DFT results

formula & space group & lab value & theory & volume [A^3/atom] \\
\hline
Ba3CeNiO6 & R-3c & - & DFT-r2SCAN & 16.3 \\
As$_2$MnRb$_2$ & Ibam, orthorhombic & - & DFT-r2SCAN & 33.1 \\
InPtSc & P$\bar{6}$2m, hexagonal & - & DFT-PBE & 19.8 \\
layered perovskite F$_4$K$_2$Zn & - & volume = 15.42 Å³/atom (diffraction) & DFT-r2SCAN & 15.3 \\
Fe$_3$O$_8$Sr$_2$Y & P4/mmm, tetragonal & volume = 12.52 Å³/atom (diffraction) & r2SCAN+U & 12.5 \\
AlCsS$_2$ & C2/c, monoclinic & - & DFT-PBE & 32.6 \\
MgNiO$_2$ & R$\bar{3}$m, rhombohedral & - & r2SCAN+U & 9.2 \\
Al$_2$Lu$_2$O$_7$Sr & I4/mmm, tetragonal & - & PBE0 & 10.8 \\
hcp Ca & - & Ca (Fm-3m): volume = 43.34 Å³/atom (diffraction) & DFT-r2SCAN & 43.4 \\
V2Os3Si & I4/mmm & - & DFT-r2SCAN & 13.2 \\
LiMnO$_7$P$_2$ & P2$_1$, monoclinic & volume = 11.58 Å³/atom (diffraction) & r2SCAN+U & 11.8 \\
B$_2$S$_3$ & Cc, monoclinic & B2S3 (P21/c): volume = 20.04 Å³/atom (diffraction) & DFT-r2SCAN & 14.1 \\
Cs3Fe4(PO4)4 & P1 & - & DFT-r2SCAN & 17.2 \\
As$_4$CaKNi$_4$ & P4/mmm, tetragonal & - & r2SCAN+rVV10 & 17.9 \\
BCsNa$_2$O$_3$ & Pmmn, orthorhombic & - & DFT-PBE & 21.1 \\
orthorhombic B$_2$Ru & - & volume = 8.97 Å³/atom (diffraction) & DFT-r2SCAN & 9.0 \\
CClLaN$_2$ & P2$_1$/m, monoclinic & volume = 15.92 Å³/atom (diffraction) & DFT-r2SCAN & 16.1 \\
Cs$_2$H$_5$Ir & P4/mmm, tetragonal & - & DFT-r2SCAN & 20.1 \\
GeLi$_2$Mg & Fm$\bar{3}$m, cubic & - & DFT-PBE & 16.0 \\
TlInBr2 & Amm2 & - & DFT-r2SCAN & 33.5 \\
double perovskite FeO$_6$SbSr$_2$ & P2$_1$/c, monoclinic & - & r2SCAN+U & 12.5 \\
Bi$_3$ClO$_2$S$_2$ & I4mm, tetragonal & - & r2SCAN+rVV10 & 20.9 \\
SrGeO3 & P212121 & SrGeO3 (C2/c): volume = 15.91 Å³/atom (293 K, diffraction) & DFT-r2SCAN & 15.0 \\
Cu$_4$NaSe$_4$ & P4/mmm, tetragonal & - & r2SCAN+rVV10 & 20.6 \\